CoLa2O6Ti in #225 by GGA-PBEsol (remark: doubtful) -> volume 11.4 Å³/atom
PtRu in #123, +1.6% biaxial strain in (001), no Poisson relaxation by GGA-PBEsol -> density of states within about 0.2 eV of the Fermi level 1.418 states/eV per atom, mean Fermi velocity 4.583 10⁵ m/s, energy relative to the unstrained cell 15.28 meV/atom, mean in-plane stress, positive in tension 10.40 GPa
Fe3Li3O8Te in #166, uniaxial [0001] strain of -0.8% by r2SCAN+rVV10 -> computed band gap 0.00 eV
AgGaOS in P3m1, at 7.5 GPa by GGA-PBEsol -> volume 15.1 Å³/atom
Al2InN6Sc3 in #99 by AM05 (remark: doubtful) -> hole mass (harmonic mean over directions) 0.348 m_e
Au2Ta2P3Cl3 in Amm2 by GGA-PBE -> density 8.095 g/cm³, mean distance to the nearest neighbour 2.488 Å, lattice constant a 9.180 Å, lattice constant b 3.209 Å, lattice constant c 13.30 Å, mean distance from the Au site to its 4 nearest neighbours 2.572 Å
Cl3K2Na in #164, 17% unlike-species pairs, P-3m1 ordering by GGA-PBE -> volume 29.1 Å³/atom
As4Ga2In3P in #44, under +6.75% shear between [001] and [010] by HSE -> computed band gap 0.35 eV
Ag3Au3GaSb in #160 by PET-OMat-S (machine-learned potential) -> energy of formation 0.01 eV/atom
ClKO3 in #62, under +6.75% shear between [001] and [100] by HSE06@PBE (remark: doubtful: the step to a band edge, which was taken from another method's bands, may not hold here) -> computed smallest direct gap 7.396 eV; vs experiment: unstrained ClKO3 (P21/m): band gap = 8.0 eV (reflection and photoemission yield spectra)
HfWTi2O8 in Cm, +1.5% uniaxial strain along [010] by GGA-PBEsol -> density of states within about 0.4 eV of the Fermi level 0.326 states/eV per atom, energy relative to the unstrained cell 2.449 meV/atom, uniaxial stress, positive in tension 4.596 GPa
niobium pentoxide in #55, +1.5% biaxial strain parallel to (010) by LDA -> mean electron mass 0.93 m_e; vs experiment: unstrained Nb2O5 (phase not stated): electron mass = 3 m_e (density-of-states)
MnFe2Pt3 in P2/m by GGA-PBE -> volume 14.3 Å³/atom
Al3AsGaP3 in #8, +2% biaxial strain parallel to (001) by GFN1-xTB (tight binding) -> energy relative to the unstrained cell 6.027 meV/atom, mean in-plane stress, positive in tension 2.160 GPa
Cd3P2Pd3 in #6 by GGA-PBE -> energy of formation -0.23 eV/atom
rubidium graphite in #191 by GGA-PBEsol -> elastic constant C33 44.24 GPa, elastic constant C44 4.69 GPa
Ge2S4Se3Sn2Te, 2D sheet, ε_biax = -1.6% in plane by HSE03 (remark: doubtful: the step to a band edge, which was taken from another method's bands, may not hold here) -> computed band gap 0.00 eV
Cd3Cr2O14Si4 in #5 by PBE+U -> energy of formation -2.39 eV/atom
CdNb in #51, +0.5% biaxial strain parallel to (001) by r²SCAN -> density of states within about 0.2 eV of the Fermi level 0.726 states/eV per atom, mean Fermi velocity 4.062 10⁵ m/s, energy relative to the unstrained cell 0.539 meV/atom, mean in-plane stress, positive in tension 1.241 GPa
Ga2AlBN4 in Pm, -2% biaxial strain in the (001) plane by HSE06@PBE -> computed smallest direct gap 3.540 eV
CaZn2Sb2 in P-3m1, +3% biaxial strain in the (0001) plane by GGA-PBE -> volume 27.4 Å³/atom; vs experiment: unstrained CaZn2Sb2 (P-3m1): volume = 25.50 Å³/atom (diffraction)
FeIrMn2 in #225 by GGA-PBE -> density of states within about 0.2 eV of the Fermi level 0.949 states/eV per atom, mean Fermi velocity 2.989 10⁵ m/s, spin polarisation near the Fermi level 78.72 %, largest spin moment on one atom 2.669 μB
HfSTe, 2D sheet, ε_biax = +2.25% in plane by PET-MAD-S 1.6+D3(BJ) (machine-learned potential) -> energy relative to the unstrained cell 9.639 meV/atom, mean in-plane stress, positive in tension 1.690 N/m
high-temperature hexagonal cesium copper trichloride, under an applied pressure of 2 GPa by CHGNet 0.3.0 (machine-learned potential) -> volume 25.0 Å³/atom; vs experiment: CsCuCl3 (P6122) at ambient pressure: volume = 26.94 Å³/atom (diffraction)
V3Mn3Sn2 in Amm2, +0.8% biaxial strain in the (001) plane by GGA-PBEsol -> density of states within about 0.2 eV of the Fermi level 0.871 states/eV per atom, spin polarisation near the Fermi level 21.91 %, largest spin moment on one atom 1.481 μB, energy relative to the unstrained cell 1.040 meV/atom, mean in-plane stress, positive in tension 1.732 GPa
AlCoNiPt in #47 by PET-OMat-S (machine-learned potential) -> lowest optical phonon at the zone centre (negative if imaginary) 119.8 cm⁻¹
AlGa2Sb3 in #44, uniaxial [100] strain of +1% by GGA-PBE -> energy relative to the unstrained cell 0.654 meV/atom, uniaxial stress, positive in tension 0.727 GPa
GaInNSb in #160 by rev-vdW-DF2 -> density of states within about 0.2 eV of the Fermi level 0.220 states/eV per atom
CdMg3Te8Zn4 in #6 by GGA-PBE -> mean distance from the Te site to its 4 nearest neighbours 2.757 Å
platinum disulfide, 2D sheet, at the lattice parameters of PtSe2 by GGA-PBE -> lowest optical phonon at the zone centre (negative if imaginary) 264.1 cm⁻¹
Hf2O8TiZr in #82 by GGA-PBEsol -> lattice constant a 5.009 Å, lattice constant c 10.34 Å, density 7.991 g/cm³, mean distance to the nearest neighbour 1.974 Å
Mn2SeTe3Zn2 in #156 by WC -> net moment 1.20 μB/atom